Calculations on Ga2AlB2As5 (Cm) with PBEsol yield a volume of 18.8 Å³ per atom.
Calculations on CrAs2 (C2/m) with OFR2 yield a volume of 15.0 Å³ per atom.
With LAK, we obtain for Ga₃AlN₄ (Cm) a volume of 11.4 Å³ per atom.
With HSE06+D3, we obtain for C₈H₁₂Cl₄N₄O₂V₂ (P1̄) a volume of 13.6 Å³ per atom. In experiments on it, the volume is 13.76 Å³/atom (120 K, diffraction).
Calculations on MnFeCd (Pnma) with SevenNet-l3i5 (machine-learned potential) yield a volume of 15.6 Å³ per atom.
Calculations on SnMoSe₄ (Cm) (pressurized to 4 GPa) with rev-vdW-DF2 yield a volume of 21.5 Å³ per atom.
With HSE06, we obtain for CaAuAs (P6̄m2) a volume of 22.9 Å³ per atom.
Calculations on Zr₂TiS₂Se₄ (P3m1) with rVV10 yield a volume of 23.9 Å³ per atom.
With PBEsol, we obtain for HgCd₅Se₃Te₃ (Pm) a volume of 31.0 Å³ per atom.
With SevenNet-l3i5 (machine-learned potential), we obtain for ZrTi3Co2Ni2Ge4 (Pm) (at 6 GPa) a volume of 13.9 Å³ per atom.
With TM, we obtain for PbGeAs₂ (I4̄2d) (pressurized to 1 GPa) (remark: doubtful: it relaxed to a cell whose proportions differ from the given one's by over 8%) a volume of 24.2 Å³ per atom.
With r²SCAN, we obtain for CrNi₅C₂N₂ (Cm) a volume of 8.7 Å³ per atom.